Al2W5CN2 in R-3m, no. 166 by PBEsol => volume 12.2 Å³/atom
CoPdSi2 in Pmc21 by MACE-MPA-0 (machine-learned potential) => volume 13.1 Å³/atom
B2 CoGa in Pm-3m, at 20 GPa by PBEsol => volume 10.5 Å³/atom [observed: CoGa (Pm-3m) at ambient pressure: volume = 11.98 Å³/atom (diffraction)]
RhCaO6Br in P312, no. 149, +1.2% (0001) biaxial strain by r2SCAN => volume 12.5 Å³/atom
Ag2Cs4PAs in Amm2, no. 38 by PBEsol => volume 34.2 Å³/atom
lanthanum trifluoride (LaF3) in P6_3/mmc, no. 194 by r2SCAN => volume 13.7 Å³/atom [observed: volume = 13.70 Å³/atom (diffraction)]
Ru2Cd2RbKCl12 in C2, no. 5 by r2SCAN => volume 28.9 Å³/atom
InCaI3 in P2_1/m, no. 11 by r2SCAN+rVV10 => volume 40.8 Å³/atom
YGaIn4N6 in P3, no. 143 by r2SCAN => volume 15.2 Å³/atom
Al2NiSc in Cmcm, no. 63 by PBEsol => volume 15.6 Å³/atom
PtI2Br in C2/c, -1% biaxial strain in the (001) plane by r2SCAN => volume 32.8 Å³/atom
InLaCd2Si in I4mm, no. 107 by r2SCAN (remark: doubtful) => volume 23.9 Å³/atom
Ni7Mn in Im-3m, no. 229 by MEAM (force field) => volume 11.1 Å³/atom
InPbCsCl6 in P312, no. 149, +0.75% (0001) biaxial strain by HSE06 => volume 37.8 Å³/atom
InTlCl6 in C2, no. 5, -3.6% (001) biaxial strain by HSE06+D3 => volume 27.1 Å³/atom
keatite (SiO2) in P43212 by non-SCC DFTB (tight binding) => volume 13.4 Å³/atom [observed: volume = 13.34 Å³/atom (diffraction)]